When rock-salt YbS [Fm-3m, cubic] is calculated with HSE06+D3, the static dielectric constant is 13.0. As measured, it has a static permittivity of 9.5.
We ran PET-OMat (a learned potential that was trained on PBE), at its own relaxed structure and not DFT's on AlB2-type ZrB2 [P6/mmm] and found that its formation energy from the elements is -0.99 eV per atom. Experimentally, it has a formation enthalpy of -322.59 kJ/mol (298 K).
When BaNd2ZnO5 [I4/mcm, tetragonal] is calculated with B3LYP (remark: 4f levels left out), the calculated minimum vertical gap between the valence and conduction bands is 5.15 eV.
When Ba2GdInTe5 [Cmc2_1, orthorhombic] is calculated with PBE0, the Gd spin magnetic moment m_s is 7.04 Bohr magnetons.
When sinoite (Si2ON2) is calculated with PBE, the cell volume per atom is 12.2 Å³ per atom. Measurements on Si2ON2 (Cmc21) find a volume of 11.76 Å³/atom (diffraction).
We ran HSE06 on B2 TiOs [Pm-3m] and found that its a is 3.070 Å. Experiment gives it a = 3.08 Å (CsCl).
We ran r²SCAN on ZnAl2O4 spinel (on the r2SCAN+D4 structure) and found that its clamped-ion dielectric permittivity ε(∞) is 3.22.
We ran optB88-vdW on V [Im-3m, cubic] and found that its longitudinal sound speed c_l is 5.78 km s⁻¹, its shear wave velocity is 1.77 km s⁻¹ and its Debye temperature (Θ_D) is 227 K. In the lab, it shows a longitudinal speed of sound of 6015 m/s (bcc, polycrystal), a transverse speed of sound of 2.79 km/s (by ultrasonic measurement, on a polycrystal) and a Debye temperature of 380 K (bcc, calorimetric).
We ran r2SCAN+D4 on rutile MgF2 [P4_2/mnm, tetragonal] (remark: the highest of several in any direction) and found that its longitudinal optical phonon frequency at the Γ point is 629 cm^-1.
When zinc-blende AlP [F-43m, cubic] is calculated with optB88-vdW, the stiffness matrix element C33 is 127 GPa, the stiffness matrix element C44 is 62.8 GPa and the stiffness matrix element C66 is 62.8 GPa.
When Cd4As2I3 [Pa-3, cubic] is calculated with AM05, the cell volume per atom is 30.9 Å³ per atom. In the lab, it shows a volume of 30.46 Å³/atom (diffraction).
When ureyite (NaCrSi2O6) is calculated with PBE, the a is 9.717 Å, the b lattice parameter is 8.791 Å, the unit-cell edge length c is 5.330 Å and the β is 107.72 deg. In experiments on it, a = 9.567, b = 8.695, c = 5.263 Å (10 K, neutron powder diffraction, on the paper's own axes).
When ZnSe is calculated with revPBE, the stiffness matrix element C33 is 74.5 GPa, the stiffness matrix element C44 is 35.5 GPa and the stiffness matrix element C66 is 35.5 GPa. Measurements on it find a C44 of 44.1 GPa (298 K).
When Li2SiO3 [Cmc2_1, orthorhombic] is calculated with PBEsol, the cell volume per atom is 9.8 Å³ per atom. Experimentally, it has a volume of 9.83 Å³/atom (298 K, diffraction).
When NbSe3 [P2_1/m, monoclinic] is calculated with SCAN, Reuss's bound, as under hydrostatic pressure, the compression modulus is 27 GPa.
We ran SCAN on YAuGe [P63mc] and found that its cell volume per atom is 20.5 Å³ per atom. Measurements on YAuGe (P63mc) find a volume of 20.52 Å³/atom (diffraction).